DFT results

With r²SCAN, we obtain for ScPt<sub>5</sub>Si (scandium platinum silicide) (space group P4/mmm) a ρ (I ∥ a) at 300 K of 8.5 uOhm cm and an electrical resistivity along the c axis at 300 K of 13 uOhm cm.
With GGA-PBEsol, we obtain for intermetallic Fe<sub>2</sub>NiPt<sub>3</sub> (space group Cmmm) a ρ (I ∥ a) at 300 K of 4.5 uOhm cm, a ρ<sub>b</sub>(300 K) of 4.8 uOhm cm and an electrical resistivity along the c axis at 300 K of 5.5 uOhm cm.
Calculations on Hf<sub>4</sub>AlSnC<sub>2</sub> (hafnium aluminum tin carbide) (space group P-6m2) with r²SCAN yield a ρ (I ∥ a) at 300 K of 14 uOhm cm and an electrical resistivity along the c axis at 300 K of 29 uOhm cm.
Calculations on intermetallic IrAl<sub>3</sub> (space group P6<sub>3</sub>/mmc) with r²SCAN yield a ρ (I ∥ a) at 300 K of 24 uOhm cm and an electrical resistivity along the c axis at 300 K of 31 uOhm cm.
With GGA-PBEsol, we obtain for GdIr<sub>3</sub>B<sub>2</sub> (gadolinium iridium boride) (space group P6/mmm) a ρ (I ∥ a) at 300 K of 76 uOhm cm and an electrical resistivity along the c axis at 300 K of 22 uOhm cm.
Calculations on ZrMnP (space group Pnma) with GGA-PBEsol yield a ρ (I ∥ a) at 300 K of 89 uOhm cm, a ρ<sub>b</sub>(300 K) of 82 uOhm cm and an electrical resistivity along the c axis at 300 K of 88 uOhm cm.
With PBEsol with spin–orbit coupling, we obtain for HfCuSn (space group P63mc) a ρ (I ∥ a) at 300 K of 70 uOhm cm and an electrical resistivity along the c axis at 300 K of 19 uOhm cm.
Calculations on V<sub>3</sub>C<sub>2</sub> (vanadium carbide) (space group R-3c) with r²SCAN yield a ρ (I ∥ a) at 300 K of 87 uOhm cm and an electrical resistivity along the c axis at 300 K of 31 uOhm cm.
Calculations on Co<sub>6</sub>Ge<sub>2</sub>Si (space group Amm2) with GGA-PBEsol yield a ρ (I ∥ a) at 300 K of 81 uOhm cm, a ρ<sub>b</sub>(300 K) of 180 uOhm cm and an electrical resistivity along the c axis at 300 K of 160 uOhm cm.
With r²SCAN, we obtain for intermetallic La<sub>7</sub>Ni<sub>3</sub> (space group P6<sub>3</sub>mc) a ρ (I ∥ a) at 300 K of 460 uOhm cm and an electrical resistivity along the c axis at 300 K of 280 uOhm cm.
With r²SCAN, we obtain for Y2CoGa8 (space group P4/mmm) a ρ (I ∥ a) at 300 K of 17 uOhm cm and an electrical resistivity along the c axis at 300 K of 51 uOhm cm.
With r²SCAN, we obtain for AlB2-type TiB2 (space group P6/mmm) a ρ (I ∥ a) at 300 K of 6.2 uOhm cm and an electrical resistivity along the c axis at 300 K of 7.9 uOhm cm. When TiB2 (P6/mmm) is measured, the resistivity is 6.6 μΩ cm (single crystal, 298 K, four-point ac impedance) and the resistivity is 6.5 μΩ cm (single crystal, along c, 293 K).
Calculations on La<sub>2</sub>IrAu<sub>3</sub>Ge<sub>4</sub> (lanthanum iridium gold germanide) (space group P4mm) with PBEsol with spin–orbit coupling yield a ρ (I ∥ a) at 300 K of 26 uOhm cm and an electrical resistivity along the c axis at 300 K of 54 uOhm cm.
Calculations on intermetallic Mg<sub>6</sub>Al<sub>7</sub> (space group R-3m) with r²SCAN yield a ρ (I ∥ a) at 300 K of 8.3 uOhm cm and an electrical resistivity along the c axis at 300 K of 15 uOhm cm.
With PBEsol with spin–orbit coupling, we obtain for Hf<sub>2</sub>PSe<sub>2</sub> (space group R-3m) a ρ (I ∥ a) at 300 K of 28 uOhm cm and an electrical resistivity along the c axis at 300 K of 170 uOhm cm.
With r²SCAN, we obtain for YNi<sub>6</sub>Si<sub>4</sub> (yttrium nickel silicide) (space group P-6m2) a ρ (I ∥ a) at 300 K of 32 uOhm cm and an electrical resistivity along the c axis at 300 K of 17 uOhm cm.
With PBEsol with spin–orbit coupling, we obtain for ScTe<sub>4</sub> (scandium telluride) (space group P4/mcc) a ρ (I ∥ a) at 300 K of 35 uOhm cm and an electrical resistivity along the c axis at 300 K of 760 uOhm cm.
With r²SCAN, we obtain for intermetallic PdPtAuIn (space group Pmmm) a ρ (I ∥ a) at 300 K of 8.0 uOhm cm, a ρ<sub>b</sub>(300 K) of 12 uOhm cm and an electrical resistivity along the c axis at 300 K of 14 uOhm cm.
With r²SCAN, we obtain for Zr5Ir3 (space group P63/mcm) a ρ (I ∥ a) at 300 K of 210 uOhm cm and an electrical resistivity along the c axis at 300 K of 62 uOhm cm.
Calculations on intermetallic Y<sub>2</sub>RuPd (space group P4/mmm) with r²SCAN yield a ρ (I ∥ a) at 300 K of 20 uOhm cm and an electrical resistivity along the c axis at 300 K of 5.8 uOhm cm.
Calculations on intermetallic YSc<sub>4</sub>Pd<sub>5</sub> (space group P4/mmm) with r²SCAN yield a ρ (I ∥ a) at 300 K of 11 uOhm cm and an electrical resistivity along the c axis at 300 K of 34 uOhm cm.
With r²SCAN, we obtain for Sc<sub>3</sub>As<sub>2</sub>S (space group Immm) a ρ (I ∥ a) at 300 K of 17 uOhm cm, a ρ<sub>b</sub>(300 K) of 16 uOhm cm and an electrical resistivity along the c axis at 300 K of 17 uOhm cm.
With r²SCAN, we obtain for Ti3S4 (space group P63/m) a ρ (I ∥ a) at 300 K of 59 uOhm cm and an electrical resistivity along the c axis at 300 K of 110 uOhm cm.
Calculations on intermetallic Y<sub>3</sub>In<sub>5</sub> (space group Cmcm) with r²SCAN yield a ρ (I ∥ a) at 300 K of 39 uOhm cm, a ρ<sub>b</sub>(300 K) of 60 uOhm cm and an electrical resistivity along the c axis at 300 K of 40 uOhm cm.